PET-OMat-S (machine-learned potential) run on CuWO₃F₂ (P2₁/m) finished: average volume per atom = 14 Å3/atom
PET-OMAD-S (machine-learned potential) run on sodium bismuth sulfide (P4/mmm) finished: energy relative to the R3̄m phase = 87.28 meV/atom
PBEsol run on W₃GeSi₅ (I4mm) finished: calculated bandgap energy = 0.0 eV
PBEsol run on InAlGe₂O₇ (C2/m) finished: ⟨dNN⟩ (Al site, 6-fold coordination) = 1.941 angstrom
PET-OMAD-S+D3(BJ) (machine-learned potential) run on boron monosulfide (P3̄m1) finished: average volume per atom = 13 Å3/atom
SevenNet-l3i5 (machine-learned potential) run on NaIn₃P₂Te₂ (P4̄m2) finished: average volume per atom = 32 Å3/atom
r2SCAN run on TiNi₂Ga (P4/mmm) finished: formation energy per atom = -0.4 eV per atom; vs experimental value: TiNi2Ga (Fm-3m): formation enthalpy -170 kJ/mol (give or take 0.023, by high-temperature direct reaction calorimetry)
rev-vdW-DF2 run on HfOI2 (R3m) finished: calculated minimum direct band gap = 1.054 eV
PBEsol+DMFT run on rambergite (manganese sulfide), pressure: 2 GPa (remark: not the ground state) finished: largest local d moment surviving at long times in the paramagnet = 4.399 μ_B, largest unscreened (instantaneous) d-shell local moment = 4.453 μ_B
GAM run on Cd2Si2PAs3 (Cm), P1 order with 50% unlike pairs finished: DOS within ~0.4 eV of EF = 0.117 states/eV per atom
PBEsol run on Ba2Ag2ZrSe4S (Cm) finished: a-axis lattice constant = 13.24 angstrom, unit-cell parameter b = 4.068 angstrom, lattice constant c = 10.74 angstrom, crystal density = 6.107 g/cm^3, mean nearest-neighbor separation = 2.728 angstrom, lattice angle β of the conventional cell = 119.1 °
r2SCAN run on Hf3Te2 (I4/mmm), +2.25% uniaxial strain along [100] finished: calculated bandgap energy = 0.0 eV